{"formula": "ZrTa2N3", "sg": "C2/m", "xc": "PBE", "density [g/cm3]": 12.24, "avg. NN distance rNN [Å]": 2.202, "lattice constant a [Å]": 13.78, "cell length b [Å]": 3.168, "length of lattice vector c [Å]": 6.316, "angle β between the conventional lattice vectors a and c [°]": 103.2}
{"formula": "polar orthorhombic zirconium oxide", "xc": "PBE", "V/N [A^3/atom]": 11.6, "experiment": "volume 11.28 Å³/atom (diffraction)"}
{"formula": "Ge2Sc2Te5", "sg": "P-3m1", "xc": "rev-vdW-DF2", "V/N [A^3/atom]": 28.5}
{"formula": "zinc-blende cadmium(II) sulfide", "sg": "F-43m", "xc": "MACE-MPA-0+D3(BJ) (machine-learned potential)", "bulk modulus K [GPa]": 57, "experiment": "CdS (P63mc): bulk modulus 62 GPa"}